PET-OMat-S (machine-learned potential) gives PbZn4S5 (I4/mmm) a lowest q = 0 optical phonon frequency ν<sub>opt</sub> (minus sign if imaginary) of -146.9 cm-1.
GW (G0W0@r2SCAN) gives AgAu3Bi4O8 (R-3m) a calculated E<sub>g</sub>^dir of 1.266 eV.
N12 gives Li<sub>4</sub>UO<sub>5</sub> (I4/m) (+0.75% (001) biaxial strain) a lowest q = 0 optical phonon frequency ν<sub>opt</sub> (minus sign if imaginary) of 165.7 cm-1, an orientationally averaged electronic relative permittivity ε<sub>r</sub>,∞ of 4.205, a directionally averaged long-wavelength refractive index of 2.051 and a Δn (n<sub>e</sub> − n<sub>o</sub>) of 0.083.
PBEsol predicts that ThRhAs (P4/nmm) has a N(E) within ~0.4 eV of E<sub>F</sub> of 1.016 states/eV per atom and a ΔE relative to the F-43m configuration of 657.8 meV per atom.
LDA predicts that MoNbS<sub>4</sub> (Amm2) has a calculated band gap of 0.0 eV.
vdW-DF-cx predicts that a two-dimensional crystal of ordered GaTe<sub>0.5</sub>Se<sub>0.5</sub> has an average in-plane Young's modulus of the sheet of 61.04 N/m.
rVV10 gives C<sub>31</sub>H<sub>19</sub>N<sub>3</sub> (Cc) (-1.5% (001) biaxial strain) a hole eff. mass (directional harmonic avg.) of 3.854 m_0, a strain-induced change in total energy of 0.110 meV per atom and an average in-plane stress (tensile positive) of -0.154 GPa.
PBEsol gives TiRu<sub>3</sub> (I4/mmm) a B<sub>0</sub> of 273 GPa.
SevenNet-l3i5 (machine-learned potential) predicts that LaYCu<sub>2</sub>O<sub>4</sub> (P-3m1) has a formation enthalpy of -2.3 eV per atom.
r2SCAN gives CdHgZn<sub>2</sub>S<sub>4</sub> (I-42m) (ε_[001] = -1%, uniaxial) a calculated band gap of 1.4 eV.
In the lab, unstrained Ca2Ta2O7 (Fd-3m) shows a volume of 12.67 Å³/atom (diffraction). r2SCAN predicts that Ca2Ta2O7 (Fd-3m) (+2% biaxial strain in the (001) plane) has a volume of 13 Å³ per atom.
r2SCAN predicts that rutile ruthenium dioxide has a C<sub>33</sub> of 575.9 GPa, a C<sub>44</sub> of 121.8 GPa and a Hill-averaged Poisson ratio of 0.337.